Computed values

| formula | theory | density of electronic states g(E) within roughly 0.4 eV on either side of the Fermi level [states/eV per atom] | spin polarization near EF [%] | largest on-site spin moment [μ_B] | measured |
|---|---|---|---|---|---|
| rhombohedral dichromium triselenide | r2SCAN | 0.151 | 90.54 | 3.240 | ordered moment = 2.6 μB (for Cr, 6.5 K, quoted from the magnetic structure study of Adachi et al.) |